1. Zn3PBi in Pmm2, #25, +0.8% biaxial strain parallel to (001): GGA-PBEsol cell length a 3.927 Å, unit-cell edge length b 4.231 Å, unit cell dimension c 6.522 Å, density ρ 6.682 g/cm3, mean nearest-neighbour distance 2.513 Å, d_min(P–first shell) 2.415 Å
2. Fe4Co3Ni in P4/mmm, #123: GGA-PBEsol cell length a 2.815 Å, unit cell dimension c 11.10 Å, density ρ 8.660 g/cm3, mean nearest-neighbour distance 2.422 Å, d_min(Co–first shell) 2.415 Å, longest Co bond length in the first coordination shell 2.432 Å
3. zinc-blende CdTe in F-43m: GGA-PBEsol cell length a 6.502 Å, density ρ 5.800 g/cm3, mean nearest-neighbour distance 2.815 Å [measured: a = 6.482 Å (zinc blende), density = 5.86 g/cm³ (cubic)]
4. Sr2HfTiO6 in P4/mmm, #123, -0.8% biaxial strain parallel to (001): GGA-PBEsol cell length a 5.595 Å, unit cell dimension c 4.035 Å, density ρ 6.542 g/cm3, mean nearest-neighbour distance 2.127 Å, d_min(Ti–first shell) 1.924 Å, longest Ti bond length in the first coordination shell 2.017 Å